Computed values

Q: What does r2SCAN+U give for triclinic Mn3O2(PO4)2 in P-1, No. 2?
A: The volume is 10.9 Å^3/atom.

Task: estimate the GGA-PBE result for orthorhombic La2CoNiZn2 in Pmc2_1, No. 26.
Answer: volume 19.7 Å^3/atom

Q: What does r²SCAN give for rhombohedral La4Fe3O12 in R-3, No. 148?
A: The volume is 11.8 Å^3/atom.

Q: What does r2SCAN+rVV10 give for Cs8Co2Se6I3 in P1?
A: The volume is 40.3 Å^3/atom.

Task: estimate the r²SCAN result for orthorhombic CoCuAl6 in Pmc2_1, No. 26.
Answer: volume 14.6 Å^3/atom

Task: estimate the r²SCAN result for cubic Ba2MgFeO6 in Fm-3m, No. 225.
Answer: volume 12.6 Å^3/atom

Task: estimate the GGA-PBE result for rhombohedral Li3Al2 in R-3m, No. 166.
Answer: volume 16.1 Å^3/atom

Task: estimate the r²SCAN result for rhombohedral HoScS3 in R32, No. 155.
Answer: volume 23.0 Å^3/atom

Task: estimate the r2SCAN+rVV10 result for InSeCl in P3m1.
Answer: volume 26.5 Å^3/atom

Q: What does HSE06+D3 give for tetragonal BaSnF4?
A: The volume is 16.8 Å^3/atom.

Task: estimate the r²SCAN result for cubic Fe4HgSb12 in Im-3, No. 204.
Answer: volume 23.4 Å^3/atom

Q: What does r2SCAN+U give for orthorhombic NaSrFeF6 in P2_12_12_1, No. 19?
A: The volume is 14.4 Å^3/atom.
Experimentally, it has a volume of 14.51 Å³/atom (diffraction).

Q: What does r²SCAN give for rhombohedral YPt4Al4 in R-3m, No. 166?
A: The volume is 17.6 Å^3/atom.

Task: estimate the r²SCAN result for monoclinic Li4Ca3Si2N6 in C2/m, No. 12.
Answer: volume 11.2 Å^3/atom

Task: estimate the GGA-PBE result for triclinic Tb4Nb2O11 in P1, No. 1.
Answer: volume 13.7 Å^3/atom

Q: What does r2SCAN+U give for monoclinic CeU2O7 in Cm, No. 8?
A: The volume is 12.5 Å^3/atom.